{"formula": "Sn₄S₇Se", "sg": "R3m", "xc": "LDA", "bulk modulus [GPa]": 44}
{"formula": "half-Heusler PtHfGe", "sg": "F4̄3m", "xc": "PBEsol", "bulk modulus [GPa]": 165}
{"formula": "W2SiC", "sg": "P4/mmm", "xc": "PET-OMAD-S (machine-learned potential)", "bulk modulus [GPa]": 261}
{"formula": "AlInS₃", "sg": "C2/m", "xc": "MACE-MPA-0 (machine-learned potential)", "bulk modulus [GPa]": 61}
{"formula": "In₈P₃NAs₄", "sg": "R3m", "xc": "MACE-MPA-0 (machine-learned potential)", "bulk modulus [GPa]": 60}
{"formula": "orthorhombic tin monosulfide", "sg": "Pnma", "xc": "rVV10", "bulk modulus [GPa]": 31, "experiment": "bulk modulus 36.6 GPa (synchrotron powder XRD under pressure)"}
{"formula": "Mo₃Ta₃C₂N", "sg": "P3", "xc": "SevenNet-l3i5 (machine-learned potential)", "bulk modulus [GPa]": 248}
{"formula": "YLaP₂", "sg": "P4/mmm", "xc": "PET-MAD-S 1.6 (machine-learned potential)", "bulk modulus [GPa]": 78}
{"formula": "PdCo₂Fe", "sg": "Pmm2", "xc": "MACE-MPA-0 (machine-learned potential)", "bulk modulus [GPa]": 164}
{"formula": "strontium zinc oxide", "sg": "P4/mmm", "xc": "PBE", "bulk modulus [GPa]": 106}
{"formula": "Sn₃Ge₃N₈", "sg": "Imm2", "xc": "MACE-MPA-0 (machine-learned potential)", "bulk modulus [GPa]": 189}
{"formula": "Co₃MgO₄", "sg": "Cm", "xc": "SevenNet-0 (machine-learned potential)", "bulk modulus [GPa]": 112}
{"formula": "Ni₂Co₂Ti₃Si₅", "sg": "Pmm2", "xc": "MACE-MPA-0 (machine-learned potential)", "bulk modulus [GPa]": 148}
{"formula": "rocksalt scandium nitride", "xc": "vdW-DF-cx", "bulk modulus [GPa]": 206, "experiment": "bulk modulus 221 GPa (powder, synchrotron XRD in a diamond anvil cell to 53.9 GPa)"}
{"formula": "Fe2CoPt", "sg": "Immm", "xc": "PET-OMat-S (machine-learned potential)", "bulk modulus [GPa]": 177}
{"formula": "In₂Sc₅N₇", "sg": "C2/m", "xc": "SevenNet-l3i5 (machine-learned potential)", "bulk modulus [GPa]": 187}
{"formula": "cesium bismuthide", "sg": "Fm3̄m", "xc": "LDA", "bulk modulus [GPa]": 15}
{"formula": "NbHf₃N₄", "sg": "Pm3̄m", "xc": "SevenNet-l3i5 (machine-learned potential)", "bulk modulus [GPa]": 271}
{"formula": "face-centered cubic palladium", "xc": "PBE", "bulk modulus [GPa]": 169, "experiment": "bulk modulus 176 GPa (polycrystal)"}
{"formula": "ZnHgCdSe₃", "sg": "P3m1", "xc": "MACE-MPA-0 (machine-learned potential)", "bulk modulus [GPa]": 43}
{"formula": "InZnY₆C₂", "sg": "P4/mmm", "xc": "MACE-MPA-0 (machine-learned potential)", "bulk modulus [GPa]": 74}
{"formula": "FeRuS₄", "sg": "P2/m", "xc": "r²SCAN", "bulk modulus [GPa]": 161}
{"formula": "GaAlN2", "sg": "Pmn21", "xc": "r²SCAN", "bulk modulus [GPa]": 204}
{"formula": "LaNaPI", "sg": "P4/mmm", "xc": "PBE+D3", "bulk modulus [GPa]": 47}